With r2SCAN+rVV10, we obtain for the (110) surface of ScPd2Sb (space group Fm-3m) a surface energy of 1.23 J m⁻².

With r2SCAN, we obtain for rhombohedral GdLuFe4 (space group R-3m, no. 166) a heat of formation of -0.03 eV/atom.

Calculations on KBaCu2S4 (space group Amm2) with r2SCAN yield an atomic volume of 24.9 Å^3/atom.

With PBE, we obtain for tetragonal Rb2LiAgTe2 (space group P-4m2, no. 115) a heat of formation of -0.85 eV/atom.

With r2SCAN, we obtain for tetragonal BaPbF4 (space group I4_1/amd, no. 141) a ρ_calc of 6.29 g cm⁻³, an energy relative to competing phases of 5 meV/atom and a cohesive energy per atom of 4.76 eV/atom.

With HSE06, we obtain for monoclinic Tl2Hg3Te4 (space group C2/c, no. 15) a calculated direct band gap of 1.50 eV. Measurements on Tl2Hg3Te4 (C2/c) find an optical gap of 0.9 eV (at an unstated temperature).

Calculations on LiMnP (space group P4/nmm) with r2SCAN+rVV10 yield a maximum atomic magnetic moment μ_max of 3.80 Bohr magnetons and a J_s of 0.00 T.

Calculations on Bi2MgO6 (space group P42/mnm) with r2SCAN yield a ρ_calc of 7.81 g cm⁻³, an energy relative to competing phases of 14 meV/atom and a cohesive energy per atom of 3.98 eV/atom.

Calculations on trigonal Rb2LiAlF6 (space group P-3m1, no. 164) with HSE06 yield a calculated direct band gap of 9.43 eV.

With constrained RPA (on PBEsol's bands without spin), we obtain for Cu(NO3)2 (space group P21/c) a cRPA Hubbard U for the frontier d bands of 3.1 eV, a U/W (cRPA, frontier d bands) of 2.64 and an energy cost of moving an electron between two ions divided by the hopping broadening of its orbitals of 2.81.

With HSE06, we obtain for orthorhombic Ga4SeS5 (space group Pmm2, no. 25) a calculated band gap E_g of 1.82 eV.

With LDA, we obtain for Ni2Ta6C3S6 (space group P-3m1) (compare: mixture) a volume in the local-density approximation of 13.96 Å^3/atom and a formation energy in the local density approximation of -0.940 eV/atom.

Calculations on tetragonal LaPaO4 (space group I4_1/amd, no. 141) with r2SCAN+rVV10 yield a net magnetization of 0.00 μB/atom.

With r2SCAN, we obtain for RbClO4 (space group P42/nmc) a net magnetization of 0.00 μB/atom.

Calculations on cubic Fe11Co3Pt2 (space group Pm-3m, no. 221) with r2SCAN yield a net magnetization of 2.41 μB/atom.

Calculations on monoclinic Fe3CrO6 (space group Cm, no. 8) with r2SCAN+U yield a heat of formation of -1.82 eV/atom.